Task: estimate the GGA-PBE result for orthorhombic intermetallic Ni2PtGa3 (Cmmm).
Answer: heat of formation -0.47 eV/atom

Q: What does r2SCAN+rVV10 give for NaAu2P (I41/amd)?
A: The density is 8.84 g/cm³, the formation energy with respect to competing phases is -20 meV atom⁻¹ and the cohesion energy is 3.41 eV/atom.

Q: What does r²SCAN give for ThAu2Si2 (I4/mmm)?
A: The heat of formation is -0.57 eV/atom.

Task: estimate the r2SCAN+D4 result for monoclinic SbOCl (C2/m).
Answer: mean atomic volume 21.9 Å³ per atom
Experimentally, SbOCl (P21/c) has a volume of 22.66 Å³/atom (diffraction).

Task: estimate the HSE result for BiGa2Se4 (P4/nnc).
Answer: calculated minimum direct band gap 2.86 eV

Q: What does HSE give for orthorhombic RbBr2Cl (Pnma)?
A: The calculated minimum direct band gap is 3.51 eV.

Q: What does HSE06 with spin-orbit coupling give for tetragonal BiPbO2Br (I4mm)?
A: The HSE06 band-gap energy (SOC included) is 2.38 eV, the HSE06 spin-splitting energy ΔE at the VBM is 53 meV, the CBM spin splitting (HSE06) is 90 meV, the HSE06 Rashba coefficient α_R at the CBM is 1.08 eV Å, the fraction of the CBM spin texture along a single axis (HSE06) is 50 % and the overall uniaxial spin fraction at the conduction band minimum in HSE06 is 50 %.
Experiment gives BiPbO2Br (I4/mmm) a band gap of 2.47 eV.

Q: What does DD-r2SCANH with spin-orbit coupling give for triclinic AgHgCO3F (P1)?
A: The DD-r2SCANH minimum direct gap minus fundamental gap is 0.04 eV.

Q: What does r2SCAN+D4 give for tetragonal AcSbTe4 (P4mm)?
A: The heat of formation is -0.80 eV/atom.

Q: What does rev-vdW-DF2 give for monoclinic LiBrO3·H2O (Cm)?
A: The heat of formation is -0.79 eV/atom.

Q: What does r²SCAN give for calciotantite (Ta4CaO11)?
A: The ε(0) is 37.6.
Measurements on it find a static permittivity of 30 (in the basal plane, LCR meter).

Q: What does a learned potential, quasi-harmonic to first order, on a structure that the potential relaxed and DFT didn't give for T′-Sm2CuO4 (I4/mmm)?
A: The average linear thermal expansion coefficient at 300 K (machine-learning potential) is 11.2 ppm/K, the MLIP-predicted mean CLTE, 300 K to 1000 K is 12.4 ppm/K, the average Grüneisen parameter at 300 K from a machine-learning potential is 1.93, the thermal pressure coefficient αK_T at 300 K (MLIP) is 5.16 MPa/K, the axial thermal expansivity along a at T = 300 K using a machine-learned force field is 9.1 ppm/K and the b-axis CTE at 300 K (ML potential) is 9.1 ppm/K.
As measured, it has a linear thermal expansion coefficient of 12.6 10⁻⁶/K (polycrystal, 298 to 1173 K, dilatometry in air) and a linear thermal expansion coefficient of 11.5 10⁻⁶/K (in the basal plane, 298 to 1123 K, high-temperature powder XRD).

Q: What does r²SCAN give for tetragonal lithium niobium telluride (Li7NbTe2) (P4/nmm)?
A: The mean atomic volume is 21.8 Å³ per atom.

Q: What does r²SCAN give for NaTa(BO3)2 (R-3)?
A: The density is 4.88 g/cm³, the formation energy with respect to competing phases is 20 meV atom⁻¹ and the cohesion energy is 6.58 eV/atom.

Task: estimate the r2SCAN, from the optical spectrum result for AlB2-type WB2.
Answer: ħω_p (Drude) 9.45 eV

Q: What does r²SCAN give for orthorhombic potassium indium fluoride (KInF4) (Cmc21)?
A: The magnetization M is 0.00 μB per atom.

Q: What does r2SCAN, from the optical spectrum give for cubic lanthanum boride (LaB6) (Pm-3m) (wavelength: 1550, thickness: 10)?
A: The ħω_p (Drude) is 5.54 eV.
When LaB6 (Pm-3m) is measured, the plasma energy is 4.3 eV.

Task: estimate the PBEsol with the coupling to phonons result for tetragonal sodium zinc antimonide (NaZnSb) (P4/nmm).
Answer: electronic specific heat coefficient γ 1.72 mJ/(mol K²)

Q: What does GGA-PBEsol give for cubic intermetallic PdPb (Pm-3m) (wavelength: 800, thickness: 10)?
A: The C* value in CIELAB colour space is 18, the α_sol (flat surface) is 30 %, the visible light transmittance of a 10 nm thick film is 36 % and the energy width of the hyperbolic regime is 0.00 eV.

Task: estimate the r2SCAN, for the best-conducting or the mean polarisation result for monoclinic rhodium iridium oxide (RhIrO4) (P2/c) (remark: above a zero of ε1 at 1.01 eV that is too damped to count).
Answer: first plasmon energy E_p (best-conducting or mean polarisation) 7.53 eV

Task: estimate the r²SCAN result for tetragonal Zr2PbGeO8 (I-42m).
Answer: magnetization M 0.00 μB per atom

Q: What does r²SCAN give for hexagonal Na3Sb (P63/mmc)?
A: The high-frequency dielectric constant ε_∞ is 7.13, the min. optical phonon freq. (Γ point) is 47 cm⁻¹, the maximum phonon frequency ω_max at Γ (with NAC) is 205 cm⁻¹ and the average polar-mode frequency ⟨ω⟩ is 110 cm⁻¹.

Q: What does r2SCAN+rVV10 give for hexagonal lithium barium strontium antimonide (Li2BaSrSb2) (P63/mmc)?
A: The density is 4.51 g/cm³, the formation energy with respect to competing phases is 26 meV atom⁻¹ and the cohesion energy is 3.29 eV/atom.

Q: What does r²SCAN give for RbNa2BN2 (I4/mmm)?
A: The density is 3.00 g/cm³, the formation energy with respect to competing phases is -47 meV atom⁻¹ and the cohesion energy is 3.76 eV/atom.

Task: estimate the r²SCAN result for orthorhombic lead beryllium fluoride (PbBeF4) (Pnma).
Answer: density 6.38 g/cm³, formation energy with respect to competing phases -32 meV atom⁻¹ and cohesion energy 4.73 eV/atom

Task: estimate the r2SCAN+rVV10 result for trigonal Tl2Sb2S (P31m).
Answer: density 7.17 g/cm³, formation energy with respect to competing phases 28 meV atom⁻¹ and cohesion energy 2.90 eV/atom

Task: estimate the r2SCAN+U result for Cu2NiSiO5 (C2/m).
Answer: mean atomic volume 11.2 Å³ per atom

Task: estimate the r2SCAN+rVV10 result for tetragonal sodium tin fluoride (NaSn2F5) (I4/mmm).
Answer: magnetization M 0.00 μB per atom

Q: What does r2SCAN+D4 give for chalcopyrite AlAgS2?
A: The heat of formation is -0.91 eV/atom.

Q: What does r2SCAN+rVV10 give for Li2NiC (P6/mmm)?
A: The magnetization M is 0.00 μB per atom.

Q: What does r²SCAN give for half-Heusler FeTaSb?
A: The density is 11.53 g/cm³, the formation energy with respect to competing phases is -54 meV atom⁻¹ and the cohesion energy is 5.21 eV/atom.

Task: estimate the r2SCAN+rVV10 result for monoclinic Sr3RuC4N4 (Cm).
Answer: formation energy with respect to competing phases 117 meV atom⁻¹